MnAl2(PO4)2(OH)2·8H2O (P-1): theory against experiment

Volume: lab: 8.25 Å³/atom (diffraction) | calculated: r2SCAN+U 8.21 Å³/atom